Formula  Space group  Case  Functional  Remark  Result  measured
rhombohedral AgZn5Ga4  R-3m, rhombohedral  -  r²SCAN  -  formation energy from the elements 0.07 eV/atom  -
monoclinic Ge2H8N2  P21/c, monoclinic  P = 2 GPa  rVV10  -  electron band mass 0.63 mₑ  -
monoclinic Rh2Pt2Cu3  C2/m, monoclinic  -  HSEsol  -  calculated band gap 0.00 eV  -
ScMn2Zn4  I4/mmm  -  GGA-PBEsol  not the ground state  density of states within about 0.2 eV of the Fermi energy 0.786 states/eV per atom; degree of spin polarisation around EF -17.44 %; arithmetic mean of the Voigt and Reuss shear moduli 59.16 GPa; E_VRH 145.4 GPa; elastic stiffness coefficient c11 178.9 GPa; elastic stiffness coefficient c12 77.89 GPa  -
trigonal Sn3Hg3Se5Te  P3m1, trigonal  -  MACE-MPA-0 (machine-learned potential)  without LO-TO splitting  highest Γ-point phonon frequency 138 cm⁻¹  -
monoclinic Pd3Si4  C2/m, monoclinic  +3% (100) biaxial strain  r²SCAN  -  largest Pd–ligand distance in the first coordination shell 2.756 Å; (100) out-of-plane strain -3.138 %  -
CaScPb6  P4/mmm  -  vdW-DF-C09  doubtful: it includes the strain energy of another functional's geometry  formation energy from the elements -0.28 eV/atom  -
Sc6MnAs2  P-62m  -  PET-OMat-S (machine-learned potential)  -  volume per atom 20.1 Å³/atom  -
NaTiSe4  P21/c  +3% biaxial strain in the (010) plane  PET-MAD-S 1.6 (machine-learned potential)  -  E_strain 7.298 meV atom⁻¹; average in-plane stress (σxx + σyy)/2 (tensile > 0) 1.538 GPa  -
monoclinic Pb7STe6  C2/m, monoclinic  +1% (001) biaxial strain  SevenNet-0 (machine-learned potential)  -  volume per atom 34.6 Å³/atom  -
tetragonal niobium monophosphide  I41md, tetragonal  -  r²SCAN  -  K0 195 GPa  bulk modulus = 207 GPa (synchrotron XRD in a diamond anvil cell)
cubic Ag7Tl  Fm-3m, cubic  -  HSE  -  K0 81 GPa  -
Pt3In2  P63/mmc  -  r²SCAN  -  density of states within about 0.4 eV of the Fermi energy 0.207 states/eV per atom  -
tetragonal MgZn2O3  I-4m2, tetragonal  -  WC  -  calculated direct band gap 1.393 eV  MgZn2O3 (alloy, P63mc): band gap = 3.99 eV (film, optical transmission)
rhombohedral magnesium monoxide  R3m, rhombohedral  -  vdW-DF  -  volume per atom 12.6 Å³/atom  MgO (Fm-3m): volume = 9.44 Å³/atom (diffraction)
cubic zinc dioxide  Pa-3, cubic  +3% uniaxial deformation along [110]  BLYP  -  calculated band gap 2.24 eV  ZnO2 (Pa-3): band gap = 4.6 eV (nanostructure, optical absorption)
Ag2In2S3Te  C2  -  PET-OMat-S (machine-learned potential)  -  lowest Γ-point phonon frequency excluding acoustic modes (imaginary reported as negative) 30.00 cm⁻¹  -
monoclinic GaSeBr7  Pc, monoclinic  +2% uniaxial deformation along [100]  r2SCAN+D3(BJ)  -  electron band mass 2.26 mₑ  -
Ni2In-type Mn2Sn  P63/mmc, hexagonal  FM state  GGA-PBEsol  -  a-axis length 4.426 Å; lattice constant c 5.369 Å; density 8.335 g/cm^3; average distance from each atom to its closest neighbor 2.598 Å  Mn2Sn (C7, P63/mmc): a = 4.404, c = 5.529 Å
orthorhombic ordered MgSe0.125Te0.875  Fmm2, orthorhombic  -  PET-OMat-S (machine-learned potential)  -  volume per atom 33.5 Å³/atom  -
tetragonal V2RhCo  P4/mmm, tetragonal  -  PET-OMat-S (machine-learned potential)  without LO-TO splitting  highest Γ-point phonon frequency 285 cm⁻¹  -
tetragonal tin(IV) oxide  I-42d, tetragonal  -  GGA-PBEsol  -  elastic stiffness coefficient c33 13.07 GPa; elastic stiffness coefficient c44 4.85 GPa; Hill-averaged Poisson ratio 0.311; longitudinal sound speed in the polycrystalline material 2.355 km s⁻¹; transverse wave speed cT in a polycrystalline solid 1.232 km s⁻¹; θD from the mean sound velocity 146.3 K  SnO2 (P42/mnm): Poisson's ratio = 0.291 (polycrystal, 293 K), longitudinal speed of sound = 6.91 km/s (polycrystal, ultrasonic); SnO2 (cassiterite, P42/mnm): transverse speed of sound = 3.4 km/s (mean value for mineral); SnO2 (rutile, P42/mnm): Debye temperature = 563 K
rhombohedral BaScB2O6  R-3, rhombohedral  -  r²SCAN  -  a-axis length 5.195 Å; lattice constant c 16.84 Å; density 3.796 g/cm^3; average distance from each atom to its closest neighbor 1.592 Å; shortest Ba–neighbor distance in the first coordination shell 2.940 Å; largest Ba–ligand distance in the first coordination shell 3.380 Å  -
hexagonal MnGa2Al6  P-62m, hexagonal  P-62m atomic arrangement with 0% mixed pairs  HISS  -  density of states within about 0.4 eV of the Fermi energy 0.242 states/eV per atom  -